At the Boltzmann equation in r²SCAN+rVV10 level, beta-gallium(II) sulfide shows a fractional contribution of intermode tunnelling to κ_ph at T = 300 K from the phonon Boltzmann equation in r2SCAN of 0.14 %, a κ_lat anisotropy (most conductive over least conductive direction) at T = 300 K in r2SCAN with a dispersion correction of 17.8, a 300 K lattice thermal conductivity (LTC) in the lowest-κ direction from r2SCAN Boltzmann transport calculations of 2.22 W m⁻¹ K⁻¹, a mean relative phonon linewidth at 300 K (dispersion-corrected r2SCAN) of 0.5 % and a r2SCAN BTE lattice thermal conductivity at 300 K, averaged over x, y and z of 27.10 W m⁻¹ K⁻¹. As measured, it has a thermal conductivity of 10 W/(m K) (single crystal, in the basal plane, 295 K, steady-state heat flow).
According to Boltzmann equation in r²SCAN, CdBeGe2As4 (I-4, #82) has a fractional contribution of intermode tunnelling to κ_ph at T = 300 K from the phonon Boltzmann equation in r2SCAN of 0.32 %, a ratio of maximum to minimum directional lattice thermal conductivity at 300 K from the Boltzmann transport equation with the r2SCAN functional of 1.26, a 300 K lattice thermal conductivity (LTC) in the lowest-κ direction from r2SCAN Boltzmann transport calculations of 12.08 W m⁻¹ K⁻¹, a ⟨Γ/ω⟩ (phonon BTE, r2SCAN, 300 K) of 0.57 %, a r2SCAN BTE lattice thermal conductivity at 300 K, averaged over x, y and z of 14.20 W m⁻¹ K⁻¹ and a r²SCAN κ_l,avg at T = 300 K and grain size d = 20 nm of 2.57 W m⁻¹ K⁻¹.
According to Boltzmann equation in r²SCAN, TiS2 (titanium(IV) sulfide) (Pnma, #62) has a fractional contribution of intermode tunnelling to κ_ph at T = 300 K from the phonon Boltzmann equation in r2SCAN of 14.00 %, a ratio of maximum to minimum directional lattice thermal conductivity at 300 K from the Boltzmann transport equation with the r2SCAN functional of 2.53, a 300 K lattice thermal conductivity (LTC) in the lowest-κ direction from r2SCAN Boltzmann transport calculations of 2.13 W m⁻¹ K⁻¹, a ⟨Γ/ω⟩ (phonon BTE, r2SCAN, 300 K) of 3.00 % and a κ_l,avg at T = 300 K (r²SCAN) of 3.74 W m⁻¹ K⁻¹. As measured, TiS2 (CdI2 type, P-3m1) has a thermal conductivity of 4 W/(m K) (polycrystal, 298 K, approximate value).
According to Boltzmann equation in r²SCAN, HgCaO2 (R-3m, #166) has a fractional contribution of intermode tunnelling to κ_ph at T = 300 K from the phonon Boltzmann equation in r2SCAN of 0.99 %, a ratio of maximum to minimum directional lattice thermal conductivity at 300 K from the Boltzmann transport equation with the r2SCAN functional of 1.49, a 300 K lattice thermal conductivity (LTC) in the lowest-κ direction from r2SCAN Boltzmann transport calculations of 14.49 W m⁻¹ K⁻¹, a ⟨Γ/ω⟩ (phonon BTE, r2SCAN, 300 K) of 2.16 % and a κ_l,avg at T = 300 K (r²SCAN) of 16.8 W m⁻¹ K⁻¹.
According to Boltzmann equation in r²SCAN, Cs3Ta(O2)4 (cesium tetraperoxotantalate) (I-42m, #121) has a fractional contribution of intermode tunnelling to κ_ph at T = 300 K from the phonon Boltzmann equation in r2SCAN of 30.00 %, a maximum-to-minimum directional phonon thermal conductivity ratio at 300 K from the r²SCAN functional of 1.05, a r2SCAN phonon thermal conductivity κ_ph in the direction of poorest heat conduction at 300 K of 0.71 W m⁻¹ K⁻¹, a r2SCAN average phonon linewidth-to-frequency ratio at 300 K of 7.0 % and a r2SCAN BTE lattice thermal conductivity at 300 K, averaged over x, y and z of 0.72 W m⁻¹ K⁻¹.
According to Boltzmann equation in r²SCAN, Bi2Mg2Sr (P-3m1, #164) has a fractional contribution of intermode tunnelling to κ_ph at T = 300 K from the phonon Boltzmann equation in r2SCAN of 0.91 %, a ratio of maximum to minimum directional lattice thermal conductivity at 300 K from the Boltzmann transport equation with the r2SCAN functional of 1.07, a 300 K lattice thermal conductivity (LTC) in the lowest-κ direction from r2SCAN Boltzmann transport calculations of 4.97 W m⁻¹ K⁻¹, a r2SCAN average phonon linewidth-to-frequency ratio at 300 K of 0.9 % and a κ_l,avg at T = 300 K (r²SCAN) of 5.2 W m⁻¹ K⁻¹.
According to Boltzmann equation in r²SCAN, Y3Sb5O12 (I-43m, #217) has a fractional contribution of intermode tunnelling to κ_ph at T = 300 K from the phonon Boltzmann equation in r2SCAN of 33.14 %, a ratio of maximum to minimum directional lattice thermal conductivity at 300 K from the Boltzmann transport equation with the r2SCAN functional of 1.00, a 300 K lattice thermal conductivity (LTC) in the lowest-κ direction from r2SCAN Boltzmann transport calculations of 1.67 W m⁻¹ K⁻¹, a ⟨Γ/ω⟩ (phonon BTE, r2SCAN, 300 K) of 4.39 % and a κ_l,avg at T = 300 K (r²SCAN) of 1.67 W m⁻¹ K⁻¹.
At the Boltzmann equation in r²SCAN level, HfBa2O4 (I4/mmm, #139) shows a fractional contribution of intermode tunnelling to κ_ph at T = 300 K from the phonon Boltzmann equation in r2SCAN of 6.35 %, a maximum-to-minimum directional phonon thermal conductivity ratio at 300 K from the r²SCAN functional of 1.41, a r2SCAN phonon thermal conductivity κ_ph in the direction of poorest heat conduction at 300 K of 3.56 W m⁻¹ K⁻¹, a r2SCAN average phonon linewidth-to-frequency ratio at 300 K of 3.1 % and a r2SCAN BTE lattice thermal conductivity at 300 K, averaged over x, y and z of 4.52 W m⁻¹ K⁻¹.
At the Boltzmann equation in r²SCAN level, ordered In0.5Al0.5Sb (P-4m2, #115) shows a fractional contribution of intermode tunnelling to κ_ph at T = 300 K from the phonon Boltzmann equation in r2SCAN of 0.21 %, a ratio of maximum to minimum directional lattice thermal conductivity at 300 K from the Boltzmann transport equation with the r2SCAN functional of 1.29, a 300 K lattice thermal conductivity (LTC) in the lowest-κ direction from r2SCAN Boltzmann transport calculations of 14.25 W m⁻¹ K⁻¹, a ⟨Γ/ω⟩ (phonon BTE, r2SCAN, 300 K) of 0.51 % and a r2SCAN BTE lattice thermal conductivity at 300 K, averaged over x, y and z of 17.05 W m⁻¹ K⁻¹.
According to Boltzmann equation in r²SCAN, ordered Mg0.75Zn0.25Se (P-43m, #215) has a fractional contribution of intermode tunnelling to κ_ph at T = 300 K from the phonon Boltzmann equation in r2SCAN of 1.00 %, a ratio of maximum to minimum directional lattice thermal conductivity at 300 K from the Boltzmann transport equation with the r2SCAN functional of 1.00, a 300 K lattice thermal conductivity (LTC) in the lowest-κ direction from r2SCAN Boltzmann transport calculations of 16.26 W m⁻¹ K⁻¹, a r2SCAN average phonon linewidth-to-frequency ratio at 300 K of 0.7 % and a r2SCAN BTE lattice thermal conductivity at 300 K, averaged over x, y and z of 16.26 W m⁻¹ K⁻¹.
At the Boltzmann equation in r²SCAN level, Cu2BeSnSe4 (I-4) shows a fractional contribution of intermode tunnelling to κ_ph at T = 300 K from the phonon Boltzmann equation in r2SCAN of 1.65 %, a ratio of maximum to minimum directional lattice thermal conductivity at 300 K from the Boltzmann transport equation with the r2SCAN functional of 1.03, a 300 K lattice thermal conductivity (LTC) in the lowest-κ direction from r2SCAN Boltzmann transport calculations of 6.25 W m⁻¹ K⁻¹, a ⟨Γ/ω⟩ (phonon BTE, r2SCAN, 300 K) of 1.87 % and a r2SCAN BTE lattice thermal conductivity at 300 K, averaged over x, y and z of 6.31 W m⁻¹ K⁻¹.
At the Boltzmann equation in r²SCAN+rVV10 level, Sn2Zn2Sb3P (C2, #5) shows a fractional contribution of intermode tunnelling to κ_ph at T = 300 K from the phonon Boltzmann equation in r2SCAN of 1.00 %, a κ_lat anisotropy (most conductive over least conductive direction) at T = 300 K in r2SCAN with a dispersion correction of 1.07, a lattice thermal conductivity along the least conductive direction at 300 K (dispersion-corrected r2SCAN) of 10.22 W m⁻¹ K⁻¹, a mean relative phonon linewidth at 300 K (dispersion-corrected r2SCAN) of 0.8 % and a r2SCAN BTE lattice thermal conductivity at 300 K, averaged over x, y and z of 10.56 W m⁻¹ K⁻¹.
At the Boltzmann equation in r²SCAN level, alpha-scandium oxyhydroxide (Pnma, #62) shows a fractional contribution of intermode tunnelling to κ_ph at T = 300 K from the phonon Boltzmann equation in r2SCAN of 2.00 %, a ratio of maximum to minimum directional lattice thermal conductivity at 300 K from the Boltzmann transport equation with the r2SCAN functional of 2.41, a 300 K lattice thermal conductivity (LTC) in the lowest-κ direction from r2SCAN Boltzmann transport calculations of 10.91 W m⁻¹ K⁻¹, a ⟨Γ/ω⟩ (phonon BTE, r2SCAN, 300 K) of 1.40 %, a r2SCAN BTE lattice thermal conductivity at 300 K, averaged over x, y and z of 16.28 W m⁻¹ K⁻¹ and a r²SCAN κ_l,avg at T = 300 K and grain size d = 20 nm of 6.3 W m⁻¹ K⁻¹.
According to Boltzmann equation in r²SCAN, RhGdTe (F-43m, #216) has a fractional contribution of intermode tunnelling to κ_ph at T = 300 K from the phonon Boltzmann equation in r2SCAN of 1.68 % and a ⟨Γ/ω⟩ (phonon BTE, r2SCAN, 300 K) of 1.04 %.
According to Boltzmann equation in r²SCAN, Mg2BaF6 (P4/mmm, #123) has a fractional contribution of intermode tunnelling to κ_ph at T = 300 K from the phonon Boltzmann equation in r2SCAN of 11.79 %, a ratio of maximum to minimum directional lattice thermal conductivity at 300 K from the Boltzmann transport equation with the r2SCAN functional of 2.03, a 300 K lattice thermal conductivity (LTC) in the lowest-κ direction from r2SCAN Boltzmann transport calculations of 2.23 W m⁻¹ K⁻¹, a ⟨Γ/ω⟩ (phonon BTE, r2SCAN, 300 K) of 5.35 % and a κ_l,avg at T = 300 K (r²SCAN) of 3.76 W m⁻¹ K⁻¹.
At the Boltzmann equation in r²SCAN level, wolframite-type zinc molybdate shows a fractional contribution of intermode tunnelling to κ_ph at T = 300 K from the phonon Boltzmann equation in r2SCAN of 12.23 %, a ratio of maximum to minimum directional lattice thermal conductivity at 300 K from the Boltzmann transport equation with the r2SCAN functional of 2.90, a r2SCAN phonon thermal conductivity κ_ph in the direction of poorest heat conduction at 300 K of 1.86 W m⁻¹ K⁻¹, a ⟨Γ/ω⟩ (phonon BTE, r2SCAN, 300 K) of 3.15 % and a r2SCAN BTE lattice thermal conductivity at 300 K, averaged over x, y and z of 3.58 W m⁻¹ K⁻¹.